formula & space group & system & method & remark & result & observed \\
\hline
BAs & F$\bar{4}$3m & in the BP lattice & TASK & - & computed direct band gap 3.670 eV & unstrained BAs (F-43m): smallest direct gap = 4.12 eV (298 K, ellipsometry) \\
Lu$_{2}$CdS$_{4}$ & Fd$\bar{3}$m & - & PET-OMat-S+D3(BJ) (machine-learned potential) & - & formation energy from the elements -1.79 eV per atom & - \\
Sc$_{2}$TaNbSe$_{6}$ & R3 & 2 GPa & DFT-PBE & - & electronic DOS in a window of about ±0.2 eV centered on the Fermi energy 0.482 states/eV per atom & - \\
Pt2Si & I4/mmm & +2.4% biaxial strain in the (110) plane, other dimensions held & WC & - & computed energy gap 0.00 eV & - \\
ordered Sc$_{0.75}$In$_{0.25}$N & R$\bar{3}$m & 20 GPa & vdW-DF-cx & - & computed direct band gap 1.579 eV & - \\
GaB7P8 & Pmm2 & - & r2SCAN+D3(BJ) & - & average electron effective mass 0.34 m_e & - \\
L12 Ni3Fe & Pm-3m & +1% uniaxial strain along [001] & DFT (LDA) & - & mean atomic volume 10.3 Å³/atom & unstrained Ni3Fe (Pm-3m): volume = 11.14 Å³/atom (diffraction) \\
Sr$_{2}$RuNbO$_{6}$ & I4/m & - & MACE-MPA-0 (machine-learned potential) & - & mean atomic volume 13.1 Å³/atom & - \\
β-ReCl$_{4}$ & P2/c & ε_[001] = +1%, uniaxial & DFT-PBE & - & computed energy gap 0.31 eV & - \\
MnCoNi$_{6}$ & P4/mmm & biaxial ε$_{∥}$ = +1.6%, (001) plane & MEAM (force field) & - & strain energy 3.746 meV per atom; average of the two in-plane principal stresses (tension taken as positive) 3.323 GPa & - \\
Ba$_{2}$TiRuO$_{6}$ & P4/mmm & biaxial ε$_{∥}$ = -1.5%, (001) plane & DFT-PBE & - & electronic DOS in a window of about ±0.2 eV centered on the Fermi energy 0.398 states/eV per atom & - \\
rhombohedral AgBiSe$_{2}$ & R$\bar{3}$m & - & WC & doubtful: the gap is so narrow that the bands may be crossed or inverted & computed energy gap 0.03 eV & AgBiSe2 (P-3m1): band gap = 0.6 eV (at an unstated temperature) \\
CuAlAsBr & I212121 & -1.6% biaxial strain in the (001) plane & DFT-PBE & - & a-axis length 5.813 angstrom; unit cell dimension b 6.010 angstrom; c-axis length 11.59 angstrom; calculated density 4.026 g/cm³; mean nearest-neighbour distance 2.376 angstrom; shortest center-to-vertex distance in the Al coordination polyhedron 2.390 angstrom & - \\
chalcopyrite LiGaTe$_{2}$ & - & - & DFT-PBE & - & lowest zone-center optical phonon frequency (negative if imaginary) 47.07 cm^-1 & - \\
EuMn$_{6}$Ga$_{2}$Sn$_{4}$ & P6/mmm & - & PBE+U & - & largest single-site spin moment (m$_{max}$) 6.740 μ_B & - \\
Se & P3121 & -1.5% biaxial strain in the (0001) plane & PBE+D3 & - & strain energy 1.654 meV per atom; average of the two in-plane principal stresses (tension taken as positive) -0.420 GPa & - \\
PbZrO$_{3}$ & Amm2 & biaxial ε$_{∥}$ = -3%, (100) plane & RPBE & - & computed direct band gap 2.856 eV & - \\
BaCaCr$_{2}$O$_{6}$ & P4/mmm & biaxial ε$_{∥}$ = -3%, (001) plane & PBE+U & not the ground state; doubtful & largest single-site spin moment (m$_{max}$) 2.080 μ_B & - \\
VMoSe$_{5}$ & I4mm & - & revTPSS & - & computed energy gap 0.00 eV & - \\
Cs4V2S5 & Cm & - & PET-OMat-S (machine-learned potential) & - & lowest zone-center optical phonon frequency (negative if imaginary) -26.69 cm^-1 & - \\
Hf$_{2}$Ti$_{3}$NbN$_{6}$ & C2/m & biaxial ε$_{∥}$ = +2%, (001) plane & PET-MAD-S 1.6 (machine-learned potential) & - & mean atomic volume 10.8 Å³/atom & - \\
CuSnO$_{2}$ & P4mm & under biaxial strain of +1% in the (001) plane, other dimensions fixed & optB88-vdW & - & electronic DOS in a window of about ±0.2 eV centered on the Fermi energy 0.354 states/eV per atom; average electron speed at the Fermi level 3.733 10⁵ m/s & - \\
ScTeCl & - & 2D sheet, in the GaTeCl lattice & DFT-PBEsol & - & E$_{vac}$ − E$_{CBM}$ 5.27 eV & - \\
TaO$_{2}$F & P4$_{2}$/mmc & 4.5 GPa & HSE06@PBE & - & computed direct band gap 4.414 eV & TaO2F (Pm-3m) at ambient pressure: optical gap = 4.1 eV (powder, diffuse reflectance) \\